{"formula": "monoclinic Cu2As2O7", "sg": "#12", "case": "+0.8% uniaxial strain along [001]", "xc": "r2SCAN", "volume [A^3/atom]": 12.4, "observed": "unstrained Cu2As2O7 (C2/c): volume 12.40 Å³/atom (293 K, diffraction)"}
{"formula": "Fr3Rb2AgSbP", "sg": "R3m", "xc": "PET-MAD-S 1.6 (machine-learned potential)", "volume [A^3/atom]": 41.3}
{"formula": "cubic CuZr3", "sg": "#221", "xc": "PBEsol", "volume [A^3/atom]": 19.1}
{"formula": "monoclinic Ga2SeSTe", "sg": "#9", "xc": "LAK", "volume [A^3/atom]": 28.8}
{"formula": "tetragonal Al2La4O", "sg": "#139", "xc": "r2SCAN+D3(BJ)-ATM", "volume [A^3/atom]": 28.5}
{"formula": "tetragonal Sn4ZnPt3La2", "sg": "#115", "xc": "PBEsol", "volume [A^3/atom]": 22.3}
{"formula": "rhombohedral AuCs5As2", "sg": "#166", "xc": "r2SCAN", "volume [A^3/atom]": 40.4}
{"formula": "cubic Au3NaGeTe4", "sg": "#215", "xc": "r2SCAN", "volume [A^3/atom]": 31.4}